Formula  Symmetry  Case  Theory  Remark  Result  observed
monoclinic CaPb2SnTe4  No. 10  ε_[001] = +2.4%, uniaxial  PET-OMat-S (machine-learned potential)  -  lowest ω_opt(Γ) (< 0 if imaginary) -26.28 cm-1  -
orthorhombic Ti2TaMo3  No. 65  ε_[100] = +1%, uniaxial  HSE06  -  mean density of states in a window of roughly ±0.2 eV centred on EF 1.200 states/eV per atom  -
AlAs  -  ε_[110] = -3%, uniaxial  PBEsol  without LO-TO splitting  highest optical phonon frequency at Γ 361 cm-1  unstrained AlAs (zinc blende, F-43m): highest zone-centre phonon 363 cm⁻¹ (Raman)
In2BNP2  Cm  -  r2SCAN  -  lowest ω_opt(Γ) (< 0 if imaginary) 77.98 cm-1  -